At the PET-OMAD-S (machine-learned potential) level, PtS (P42/mmc) (at 10 GPa) shows an isotropic shear modulus μ (Hill approximation) of 25.88 GPa, a Hill Young's modulus EH of 74.20 GPa, an elastic constant C11 of 224.4 GPa, an elastic constant C12 of 113.0 GPa, an elastic constant C13 of 195.5 GPa and an elastic constant C33 of 405.8 GPa.

At the MACE-MPA-0 (machine-learned potential) level, Al3Ag (P4/mmm, no. 123) (using the Ru3Ag cell parameters) shows an isotropic shear modulus μ (Hill approximation) of 40.63 GPa, a Hill Young's modulus EH of 113.0 GPa, an elastic constant C11 of 280.9 GPa, an elastic constant C12 of 130.9 GPa, an elastic constant C13 of 130.9 GPa and an elastic constant C33 of 213.6 GPa.

According to GGA-PBEsol, SrGaSnH (P3m1, no. 156) has an isotropic shear modulus μ (Hill approximation) of 33.79 GPa, a Hill Young's modulus EH of 80.79 GPa, an elastic constant C11 of 117.1 GPa, an elastic constant C12 of 29.25 GPa and an elastic constant C13 of 20.59 GPa.

According to PET-MAD-S 1.6 (machine-learned potential), VNbCN (P3m1) has an isotropic shear modulus μ (Hill approximation) of 171.9 GPa, a Hill Young's modulus EH of 424.6 GPa, an elastic constant C11 of 530.0 GPa, an elastic constant C12 of 197.3 GPa, an elastic constant C13 of 80.88 GPa and an elastic constant C33 of 624.9 GPa.

At the GGA-PBE level, Sn3PbTe4 (Pm-3m, no. 221) shows an isotropic shear modulus μ (Hill approximation) of 26.67 GPa, a Hill Young's modulus EH of 65.78 GPa, a highest zone-center phonon frequency of the computed cell of 84.64 cm-1, an E_mix (ref. PbTe and SnTe, both Fm-3m) of 4.670 meV/atom, a VRH Poisson's ratio of 0.234 and a polycrystalline longitudinal elastic wave velocity vl of 3.392 km s⁻¹.

At the PET-OMAD-S (machine-learned potential) level, B2 caesium bromide (at 4 gigapascals) shows an isotropic shear modulus μ (Hill approximation) of 17.37 GPa, a Hill Young's modulus EH of 44.66 GPa, an elastic constant C11 of 50.92 GPa, an elastic constant C12 of 26.57 GPa, an elastic constant C44 of 22.04 GPa and a VRH Poisson's ratio of 0.285. In the lab, CsBr (CsCl type, Pm-3m) at ambient pressure shows a C11 of 30.63 GPa (single crystal, 298 K) and a C44 of 7.5 GPa (single crystal, 298 K). In the lab, CsBr (Pm-3m) at ambient pressure shows a shear modulus of 8.6 GPa, a Young's modulus of 22 GPa, a C12 of 7.8 GPa (single crystal, 298 K, adiabatic) and a Poisson's ratio of 0.27 (isotropic value compiled from measured elastic data).

According to EAM (force field), Ag2CuTi (P3m1) has an isotropic shear modulus μ (Hill approximation) of 33.41 GPa, a Hill Young's modulus EH of 90.84 GPa, an elastic constant C11 of 154.7 GPa, an elastic constant C12 of 96.45 GPa, an elastic constant C13 of 71.17 GPa and an elastic constant C33 of 182.7 GPa.

At the GGA-PBEsol level, SrLiP (P6_3/mmc, no. 194) shows an isotropic shear modulus μ (Hill approximation) of 39.27 GPa, a Hill Young's modulus EH of 92.52 GPa, an elastic constant C11 of 109.7 GPa, an elastic constant C12 of 21.08 GPa and an elastic constant C13 of 25.48 GPa.

According to GGA-PBEsol, GaB3P4 (P-43m) has an isotropic shear modulus μ (Hill approximation) of 112.5 GPa, a Hill Young's modulus EH of 265.9 GPa, a highest zone-center phonon frequency of the computed cell of 710.3 cm-1, an E_mix (ref. BP and GaP, both F-43m) of 208.1 meV/atom, a VRH Poisson's ratio of 0.182 and a hardness (Vickers, empirical estimate) of 16.99 GPa.

At the GGA-PBEsol level, rock-salt RbF (Fm-3m) shows an isotropic shear modulus μ (Hill approximation) of 14.44 GPa, a Hill Young's modulus EH of 37.15 GPa, an elastic constant C11 of 59.68 GPa, an elastic constant C12 of 13.59 GPa, an elastic constant C44 of 10.47 GPa and a highest zone-center phonon frequency of the computed cell of 169.6 cm-1. When it is measured, the shear modulus is 12.84 GPa (NaCl structure, polycrystal, 298 K, Voigt-Reuss-Hill average of single-crystal constants, from single-crystal elastic constants), the Young's modulus is 33.35 GPa (NaCl structure, polycrystal, 298 K, Voigt-Reuss-Hill average of single-crystal constants, from single-crystal elastic constants), the C11 is 55.2 GPa (NaCl type, single crystal, 298 K), the C12 is 13.95 GPa (NaCl structure, single crystal, 298 K, adiabatic, ultrasonic) and the C44 is 9.1 GPa (rock salt, single crystal).

At the GGA-PBEsol level, cubic antiperovskite Sr3NSb shows an isotropic shear modulus μ (Hill approximation) of 41.31 GPa, a Hill Young's modulus EH of 97.32 GPa, an elastic constant C11 of 111.2 GPa, an elastic constant C12 of 19.96 GPa, an elastic constant C44 of 38.68 GPa and a highest zone-center phonon frequency of the computed cell of 238.7 cm-1.

According to GGA-PBEsol, L10 PdPt (P4/mmm, no. 123) has an isotropic shear modulus μ (Hill approximation) of 71.53 GPa, a Hill Young's modulus EH of 196.0 GPa, a highest zone-center phonon frequency of the computed cell of 226.5 cm-1, a ΔH_mix from the Fm-3m end members Pd and Pt of -30.02 meV/atom, a VRH Poisson's ratio of 0.370 and a polycrystalline longitudinal elastic wave velocity vl of 4.519 km s⁻¹.

At the SevenNet-l3i5 (machine-learned potential) level, Hf2ZrTaN4 (I-4m2, no. 119) shows an isotropic shear modulus μ (Hill approximation) of 98.35 GPa, a Hill Young's modulus EH of 264.1 GPa, an elastic constant C11 of 488.9 GPa, an elastic constant C12 of 176.3 GPa, an elastic constant C13 of 169.9 GPa and an elastic constant C33 of 504.0 GPa.

At the GGA-PBEsol level, ScAlN2 (P-4m2) (+1% biaxial strain in the (001) plane) shows an isotropic shear modulus μ (Hill approximation) of 59.13 GPa, a Hill Young's modulus EH of 158.5 GPa, an elastic constant C11 of 284.9 GPa, an elastic constant C12 of 69.27 GPa and an elastic constant C13 of 142.9 GPa.

According to SevenNet-0 (machine-learned potential), PdMg (P4/mmm) (remark: doubtful: it relaxed to a cell whose proportions differ from the given one's by over 8%) has an isotropic shear modulus μ (Hill approximation) of 19.97 GPa, a Hill Young's modulus EH of 55.90 GPa, a VRH Poisson's ratio of 0.400, a polycrystalline longitudinal elastic wave velocity vl of 4.222 km s⁻¹, a vt (polycrystal) of 1.726 km s⁻¹ and a Debye characteristic temperature from elastic data of 229.9 K.

According to GGA-PBEsol, NaHF2 (R-3m) has an isotropic shear modulus μ (Hill approximation) of 10.72 GPa, a Hill Young's modulus EH of 29.06 GPa, an elastic constant C11 of 43.82 GPa, an elastic constant C12 of 18.04 GPa and an elastic constant C13 of 27.36 GPa.

At the GGA-PBEsol level, HP3-silicon(IV) sulfide (-1.5% biaxial strain parallel to (001)) shows an isotropic shear modulus μ (Hill approximation) of 19.72 GPa, a Hill Young's modulus EH of 47.98 GPa, an elastic constant C11 of 55.26 GPa, an elastic constant C12 of -2.41 GPa and an elastic constant C13 of 28.93 GPa.

According to PET-OMAD-S (machine-learned potential), ordered AlAs0.75P0.25 (P-43m, no. 215) has an isotropic shear modulus μ (Hill approximation) of 37.26 GPa, a Hill Young's modulus EH of 95.10 GPa, a highest zone-center phonon frequency of the computed cell of 390.9 cm-1, an E_mix (ref. AlAs and AlP, both F-43m) of 3.763 meV/atom, a VRH Poisson's ratio of 0.276 and a hardness (Vickers, empirical estimate) of 5.626 GPa.

According to PET-OMAD-S (machine-learned potential), rock-salt HfN (Fm-3m) has an isotropic shear modulus μ (Hill approximation) of 159.6 GPa, a Hill Young's modulus EH of 398.4 GPa, an elastic constant C11 of 582.5 GPa, an elastic constant C12 of 104.3 GPa, an elastic constant C44 of 121.1 GPa and a highest zone-center phonon frequency of the computed cell of 518.1 cm-1. In the lab, it shows a shear modulus of 202 GPa (cubic), a Young's modulus of 530 GPa (fcc), a C11 of 679 GPa (295 K, neutron scattering), a C12 of 119 GPa (295 K, neutron scattering) and a C44 of 150 GPa (rock salt).

At the GGA-PBEsol level, Na2HgO2 (I4/mmm, no. 139) (-4.5% biaxial strain parallel to (001)) shows an isotropic shear modulus μ (Hill approximation) of 27.04 GPa, a Hill Young's modulus EH of 71.41 GPa, an elastic constant C11 of 111.8 GPa, an elastic constant C12 of 41.66 GPa and an elastic constant C13 of 30.99 GPa.

According to GGA-PBEsol, ordered Si0.5Ge0.5 (P-6m2, no. 187) (+2.4% biaxial strain parallel to (0001)) has an isotropic shear modulus μ (Hill approximation) of 52.90 GPa, a Hill Young's modulus EH of 125.8 GPa, an elastic constant C11 of 143.4 GPa, an elastic constant C12 of 30.19 GPa, an elastic constant C13 of 21.49 GPa and an elastic constant C33 of 173.7 GPa.

At the GGA-PBEsol level, rock-salt cadmium monoxide shows an isotropic shear modulus μ (Hill approximation) of 49.12 GPa, a Hill Young's modulus EH of 132.5 GPa, an elastic constant C11 of 217.6 GPa, an elastic constant C12 of 110.5 GPa, an elastic constant C44 of 46.40 GPa and a VRH Poisson's ratio of 0.349.

According to GGA-PBEsol, Ca3BN3 (P4/mmm, no. 123) has an isotropic shear modulus μ (Hill approximation) of 27.85 GPa, a Hill Young's modulus EH of 75.49 GPa, an elastic constant C11 of 175.1 GPa, an elastic constant C12 of 39.67 GPa and an elastic constant C13 of 49.30 GPa.

According to PET-OMAD-S (machine-learned potential), YCu (Pm-3m) has an isotropic shear modulus μ (Hill approximation) of 33.67 GPa, a Hill Young's modulus EH of 87.45 GPa, an elastic constant C11 of 111.9 GPa, an elastic constant C12 of 52.62 GPa, an elastic constant C44 of 36.68 GPa and a VRH Poisson's ratio of 0.299. Measurements on YCu (Pm-3m) find a C11 of 113.4 GPa (300 K, experiment quoted from Morris et al. 2004), a C12 of 48.4 GPa (300 K, experiment quoted from Morris et al. 2004), a C44 of 32.3 GPa (300 K, experiment quoted from Morris et al. 2004) and a Poisson's ratio of 0.3 (from measured elastic constants).